DFT results

crystal, symmetry, case, functional, result, experimental value
CClF3, Cmc21, at 8 GPa, HSE06+D3, lowest zone-centre optic mode frequency (negative when imaginary) 66.30 cm^-1, -
NaSbTe2, R-3m, -, PET-OMat-S (machine-learned potential), mean phonon thermal conductivity κ_ph at a temperature of 300 K 0.895 W/m-K; phonon thermal conductivity κ_ph in the plane normal to c at room temperature 1.064 W/m-K; lattice contribution to the c-axis thermal conductivity at room temperature 0.558 W/m-K; mean κ_lat of the monoisotopic crystal at room temperature 0.898 W/m-K, "NaSbTe2 (alloy, Fm-3m): thermal conductivity 0.75 W/(m K) (300 K)"